Simulation summary

In7Pd3 (Im-3m)
functional: DFT-r2SCAN
remark: metallic, and in good metals electrons carry most of the heat
electronic thermal conductivity from the Wiedemann–Franz law at 300 K: 58 W/m-K
ratio of bulk to shear moduli (K/G): 1.96
longitudinal speed of sound: 4.08 km s⁻¹
transverse elastic wave velocity vt: 2.25 km s⁻¹
vm: 2.51 km s⁻¹
Debye characteristic temperature: 269 K
minimum phonon thermal conductivity: 0.62 W/m-K

AgPdPt6 (Amm2)
functional: DFT-r2SCAN
imaginary part of the dielectric constant due to interband transitions at 3 eV: 11
imaginary part of the dielectric constant due to interband transitions at 5 eV: 5.3

Pd3Sr2Zn2 (C2/m)
functional: DFT-r2SCAN
4d-projected local density of states at the Fermi level per eV per strontium atom: 0.51
4d-projected local density of states at the Fermi level per eV per palladium atom: 0.16
3d-projected local density of states at the Fermi level per eV per zinc atom: 0.009

BrI5MoRb2 (Fmm2)
functional: r²SCAN+U+rVV10
nearest-neighbour Mo–Br distance: 2.55 Å
nearest-neighbour Mo–I distance: 2.79 Å
nearest-neighbour Rb–I distance: 3.77 Å

GST-124 (R3m)
functional: r²SCAN+rVV10 shifted to the HSE06 gap
calculated energy difference ΔE (absorption onset minus band gap): 0.04 eV
threshold energy for direct absorption of 10 per micrometer: 0.70 eV
direct absorption coefficient at 589 nm: 110 per μm
ideal solar cell efficiency for a 0.5 μm thick absorber with direct absorption only: 9.7 %

Ca2MnP2 (Ibam)
functional: DFT-r2SCAN
hole mass along the b-axis: 0.81 m₀
hole mass along the a-axis: 2.9 m₀
hole effective mass along c: 3.8 m₀

KS2Tb (R-3m)
functional: r²SCAN+rVV10
average volume per atom: 25.6 Å3/atom
measured: volume 25.94 Å³/atom (295 K, diffraction)

Ag2SiTe3 (Cc)
functional: r²SCAN+rVV10
conduction-band density-of-states effective mass: 0.13 m₀
effective density of states for electrons at T = 300 K: 1.1e+18 per cm³
energy separation to the next conduction band: 0.58 eV
hole mass: 0.50 m₀
mdh*: 1.2 m₀
NV (300 K): 3.1e+19 per cm³